Computed values

r2SCAN meta-GGA gives NaLaNi (P-3m1, no. 164) a volume of 31.4 Å³/atom. r2SCAN meta-GGA gives RbCd4As3(10-17) surface (R-3m, no. 166) a surface energy of 0.41 J/m2. r2SCAN meta-GGA predicts that an interstitial O atom (O_i) in ScZr3N4 (Pm-3m, no. 221) has a binding energy of one added O atom of 0.82 eV, a volume that one added O atom takes up of 11.4 Å³ and a change of the cell's net moment with one O atom added of 0.00 μB. r2SCAN meta-GGA predicts that NiSi2P3 (Imm2) has a bulk modulus of 115 GPa. r2SCAN meta-GGA gives GdTh5 (Cmmm, no. 65) a largest atomic moment of 7.41 μB, a magnetisation of 0.00 T, a size of the spin polarisation at Fermi level of 0.00 % and a lead of parallel spins over the best other order of -24 meV per magnetic atom. HSE06 hybrid DFT gives Pd3Ag2S (P4132) a theoretical band gap of 0.00 eV. As measured, Pd3Ag2S (phase not stated) has a band gap of 0 eV (a metal, no gap). r2SCAN meta-GGA predicts that Hf2AuAl3(02-21) surface (R-3m, no. 166) has a surface energy of 1.80 J/m2. RPBE predicts that BiPdSe (P213) (remark: on (100)) has a double layer's capacitance in RPBE of 15.4 μF/cm² and a potential of zero charge in RPBE of -0.37 V. r2SCAN meta-GGA predicts that an interstitial O atom (O_i) in Hf5N4 (R-3m, no. 166) has a binding energy of one added O atom of 5.30 eV, a volume that one added O atom takes up of -0.4 Å³ and a change of the cell's net moment with one O atom added of 0.00 μB. r2SCAN meta-GGA predicts that the (011) surface of Re3Fe13 (Amm2) has a surface energy of 2.78 J/m2. r2SCAN meta-GGA predicts that Zr2IrCu (Pmc21, no. 26) has a magnetic moment of 0.00 μB/atom. r2SCAN meta-GGA gives Ni3Sn (Pmmn) a formation energy of -0.12 eV/atom. In the lab, Ni3Sn (LT, P63/mmc) shows a formation enthalpy of -99.6 kJ/mol (298 K, nominal composition Ni0.74Sn0.26, tin solution calorimetry). r2SCAN+rVV10 predicts that the (010) surface of Lu(SH)S (Cmc21) has an ionization potential of 6.48 eV. r2SCAN meta-GGA gives TbMnO3 (P63cm) a density of 6.96 g/cm³ and an energy above competing phases of 11 meV/atom. r2SCAN+U predicts that NiTeO3 (nickel tellurite) (Pnma, no. 62) has a largest atomic moment of 1.70 μB, a magnetisation of 0.00 T and a lead of parallel spins over the best other order of -24 meV per magnetic atom. As measured, it has an ordered moment of 1.88 μB (for Ni, along b, 2.5 K, neutron powder diffraction). r2SCANh gives Mg15ZnTa8N24 (P1, no. 1) a theoretical band gap of 4.09 eV.